According to LAK, Ir2Al3 (P63/mmc, no. 194) (at p = 6 GPa) has a D(E) averaged from about 0.2 eV below to about 0.2 eV above EF of 0.318 states/eV per atom.
Experimentally, CoPd3 (alloy, Fm-3m) has an ordered moment of 2 μB (for Co, neutron diffuse scattering). According to r2SCAN+rVV10, CoPd3 (P63/mmc, no. 194) has a D(E) averaged from about 0.2 eV below to about 0.2 eV above EF of 1.036 states/eV per atom, a spin polarization near the Fermi level of -73.26 % and a maximum spin magnetic moment on a single atom of 2.332 μ_B.
At the DFT (r2SCAN) level, Mg2ZrAu2Ga2 (R-3m, no. 166) shows a D(E) averaged from about 0.2 eV below to about 0.2 eV above EF of 0.386 states/eV per atom.
According to hybrid DFT (HSE06), AuCu2GaS4 (I-42m, no. 121) (+2% biaxial (001) strain at constant perpendicular cell length) has a D(E) averaged from about 0.2 eV below to about 0.2 eV above EF of 0.517 states/eV per atom.
According to hybrid DFT (HSE06), Ru2PtGa3 (P4/mmm, no. 123) has a D(E) averaged from about 0.2 eV below to about 0.2 eV above EF of 0.218 states/eV per atom.
According to DFT (LDA), Zr4TaC5 (I4/m) has a D(E) averaged from about 0.2 eV below to about 0.2 eV above EF of 0.211 states/eV per atom.
At the hybrid DFT (HSE06) level, Y3Cd4Al2 (C2/m, no. 12) shows a D(E) averaged from about 0.2 eV below to about 0.2 eV above EF of 0.544 states/eV per atom.
According to DFT (r2SCAN), Cd7Cu (Fmmm, no. 69) (remark: doubtful: it relaxed to a cell whose proportions differ from the given one's by over 8%) has a D(E) averaged from about 0.2 eV below to about 0.2 eV above EF of 0.318 states/eV per atom.
At the DFT (PBEsol) level, CrN (P63/mmc, no. 194) ([1-100] axis strained uniaxially by -3%) shows a D(E) averaged from about 0.2 eV below to about 0.2 eV above EF of 0.640 states/eV per atom, an E(ε) − E(0) of 13.75 meV/atom and an applied uniaxial stress (σ > 0 for tension) of -19.18 GPa.
According to DFT (LDA), NiAuCo3In (P-6m2, no. 187) has a D(E) averaged from about 0.2 eV below to about 0.2 eV above EF of 1.443 states/eV per atom, a spin polarization near the Fermi level of -68.38 % and a maximum spin magnetic moment on a single atom of 1.576 μ_B.
According to AM05, MgGa6Al (P4/mmm, no. 123) (at p = 10 GPa) has a D(E) averaged from about 0.2 eV below to about 0.2 eV above EF of 0.344 states/eV per atom.
According to hybrid DFT (HSE06), Hf3NiO (Cmcm, no. 63) has a D(E) averaged from about 0.2 eV below to about 0.2 eV above EF of 0.441 states/eV per atom.
When unstrained Ti3Cu4 (I4/mmm) is measured, the ordered moment is 0.17 μB (single crystal, for Ti, 5 K, single-crystal neutron diffraction). According to DFT (PBEsol), Ti3Cu4 (I4/mmm) (-2.4% uniaxial strain along [001], other dimensions held) has a D(E) averaged from about 0.2 eV below to about 0.2 eV above EF of 0.553 states/eV per atom, a spin polarization near the Fermi level of 3.42 %, a maximum spin magnetic moment on a single atom of 0.230 μ_B, an E(ε) − E(0) of 6.315 meV/atom and an applied uniaxial stress (σ > 0 for tension) of -6.069 GPa.
At the TASK level, SnNi4S4 (I-42m) shows a D(E) averaged from about 0.2 eV below to about 0.2 eV above EF of 0.703 states/eV per atom.
According to DFT (PBEsol), TiPdGe (P-62m) (+2.4% uniaxial strain along [0001]) has a D(E) averaged from about 0.2 eV below to about 0.2 eV above EF of 0.584 states/eV per atom, an E(ε) − E(0) of 3.417 meV/atom and an applied uniaxial stress (σ > 0 for tension) of 2.803 GPa.
According to hybrid DFT (HSE06), B20 PtAl (P213) has a D(E) averaged from about 0.2 eV below to about 0.2 eV above EF of 0.161 states/eV per atom.
At the DFT (PBEsol) level, W2CoPt2Si4 (P3m1) (on the lattice of W2CoNi2Si4) shows a D(E) averaged from about 0.2 eV below to about 0.2 eV above EF of 0.392 states/eV per atom.
At the PBEsol+SOC level, DyFe3B2 (P6/mmm, no. 191) shows a D(E) averaged from about 0.2 eV below to about 0.2 eV above EF of 1.502 states/eV per atom, a maximum spin magnetic moment on a single atom of 4.606 μ_B and a maximum absolute local orbital moment of 2.325 μ_B.
According to DFT (LDA), TiFe2In (P4/mmm, no. 123) has a D(E) averaged from about 0.2 eV below to about 0.2 eV above EF of 1.085 states/eV per atom, an average Fermi velocity of 1.709 10⁵ m/s, a spin polarization near the Fermi level of -68.66 % and a maximum spin magnetic moment on a single atom of 0.600 μ_B.
According to hybrid DFT (HSE06), SrAu2 (P6/mmm, no. 191) (using the BaAu2 cell parameters) has a D(E) averaged from about 0.2 eV below to about 0.2 eV above EF of 0.298 states/eV per atom and an average Fermi velocity of 9.198 10⁵ m/s.
At the DFT (r2SCAN) level, In3BN2P2 (P3m1, no. 156) shows a D(E) averaged from about 0.2 eV below to about 0.2 eV above EF of 0.079 states/eV per atom.
At the vdW-DF-C09 level, CoIr3 (Pm-3m, no. 221) (+1.2% isotropic strain within the (001) plane) shows a D(E) averaged from about 0.2 eV below to about 0.2 eV above EF of 1.429 states/eV per atom, an average Fermi velocity of 4.020 10⁵ m/s, an E(ε) − E(0) of 6.754 meV/atom and an average in-plane stress (σxx + σyy)/2 (tensile > 0) of 6.435 GPa.
According to AM05+SOC, WRu (Pm-3m) has a D(E) averaged from about 0.2 eV below to about 0.2 eV above EF of 1.908 states/eV per atom, a maximum spin magnetic moment on a single atom of 0.345 μ_B and a maximum absolute local orbital moment of 0.021 μ_B.
At the DFT (r2SCAN) level, ZrSnSe2Te2 (P-3m1) shows a D(E) averaged from about 0.2 eV below to about 0.2 eV above EF of 0.243 states/eV per atom.